Formula & Symmetry & Theory & Calculated bandgap energy [eV] & measured \\
\hline
orthorhombic Ba2 O8 Tc3 & Cmmm & PBE0 & 2.79 & - \\
ZrV2O6 & Aea2 & r2SCAN+U & 0.70 & - \\
rhombohedral S7 W3 & R$\bar{3}$m & r2SCAN+rVV10 & 0.00 & - \\
SrCa4O5 & I4/m & HSE & 5.17 & - \\
triclinic Ba1 Mn1 Nb1 O5 & P$\bar{1}$ & r2SCAN+U & 1.45 & - \\
monoclinic Hg3 S2 Se1 & Cc & HSEsol & 0.09 & - \\
ilmenite-type lithium metaarsenate & R$\bar{3}$ & HSE & 5.85 & - \\
orthorhombic As3 Hf5 Ta1 & Pnnm & r²SCAN & 0.00 & - \\
rhombohedral strontium orthovanadate (Sr$_{3}$V$_{2}$O$_{8}$) & R$\bar{3}$m & r²SCAN & 4.10 & band gap 3.45 eV (powder, 295 K, UV-visible diffuse reflectance) \\
CaCl2F8 & C2/m & HSE & 5.11 & - \\
monoclinic Al1 Cs1 Se2 & C2/c & SCAN & 3.38 & - \\
rhombohedral Ba4 Mo2 O12 Tc1 & R$\bar{3}$m & HSE & 2.16 & - \\
orthorhombic ordered K$_{0.75}$Li$_{0.25}$Ge & Pnma & HSE & 1.70 & - \\
triclinic N2 O7 Si1 & P$\bar{1}$ & r2SCAN+rVV10 & 1.46 & - \\
monoclinic zinc titanium nitride (ZnTiN$_{2}$) & Cc & r²SCAN & 2.56 & - \\
tetragonal Hf3 Rh1 Ta1 & I4mm & r²SCAN & 0.00 & - \\